{"compound": "Mg2Zn4S3Te3", "space_group": "P3m1", "method": "SG4", "volume per atom [A^3/atom]": 24.7}
{"compound": "InZr6Al", "space_group": "P4/mmm", "method": "r²SCAN", "volume per atom [A^3/atom]": 21.6}
{"compound": "AlN", "space_group": "R3m", "system": "at 2.5 GPa", "experiment": "AlN (P63mc) at ambient pressure: volume = 10.43 Å³/atom (diffraction)", "method": "GAM", "volume per atom [A^3/atom]": 10.4}
{"compound": "NbRh", "space_group": "P4/mmm", "experiment": "volume = 15.38 Å³/atom (diffraction)", "method": "PBEsol", "volume per atom [A^3/atom]": 15.3}
{"compound": "HgZn3TeS3", "space_group": "Cm", "method": "r²SCAN+D3(BJ)", "volume per atom [A^3/atom]": 22.8}
{"compound": "CsLiSnBr5Cl", "space_group": "P1", "method": "HSE06", "volume per atom [A^3/atom]": 37.6}
{"compound": "Ruddlesden-Popper Rb2CdCl4", "method": "PBEsol", "volume per atom [A^3/atom]": 30.8}
{"compound": "Zn4BiTeSBr", "space_group": "I-4m2", "method": "PBEsol", "volume per atom [A^3/atom]": 22.7}